Simulation summary

Q: What does PBEsol+SOC give for MnPdHf (space group I4mm) (remark: not the ground state)?
A: The magnetic moment is 1.1 μB per atom.

Task: estimate the HSE06 result for 4H-germanium (space group P6_3/mmc) (+1.5% shear strain between [11-20] and [1-100]) (remark: doubtful: the k-mesh, or the interpolation on it, may be too coarse).
Answer: reflectance at 589 nm 43.65 % and refractive index at 589 nm 4.818
In the lab, unstrained Ge (amorphous) shows a refractive index of 4 (long-wavelength limit).

Q: What does r²SCAN give for IrGe (space group Pnma) (at 12 GPa)?
A: The lattice constant a is 5.566 Å, the lattice constant b is 3.390 Å, the lattice constant c is 6.257 Å, the density is 14.90 g/cm³, the mean distance to the nearest neighbour is 2.458 Å and the shortest distance from Ge to its first shell of neighbours is 2.458 Å.
Measurements on IrGe (orthorhombic MnP-type, Pnma) find a = 5.605, b = 3.484, c = 6.296 Å (Pnma setting, single crystal X-ray diffraction, on the paper's own axes).

Task: estimate the HSE06 result for Hf4Si2CO (space group P-3m1).
Answer: elastic constant C33 270.7 GPa, elastic constant C44 119.1 GPa, Poisson's ratio (Hill average) 0.273, longitudinal speed of sound in a polycrystal 5.197 km/s, transverse speed of sound in a polycrystal 2.905 km/s and elastic Debye temperature 390.4 K

Task: estimate the MGGAC result for arsenic(III) sulfide (As2S3) (space group P-1) (+2% biaxial strain in the (001) plane).
Answer: computed band gap 2.7 eV
In the lab, unstrained As2S3 (amorphous) shows an optical gap of 2.3 eV (absorption edge, glass).

Task: estimate the PET-OMat-S (machine-learned potential) result for ZnHgCd4Te6 (space group P3m1) (+3% uniaxial strain along [0001], other dimensions held).
Answer: energy relative to the unstrained cell 6.321 meV/atom and uniaxial stress, positive in tension 1.871 GPa

Q: What does LDA give for LiNaK4B2P4 (space group Cm) (at 1 GPa)?
A: The volume is 23 Å³ per atom.

Q: What does PET-OMat-S (machine-learned potential) give for Li2IrHg (space group I4/mmm)?
A: The elastic constant C44 is 42.90 GPa and the Poisson's ratio (Hill average) is 0.316.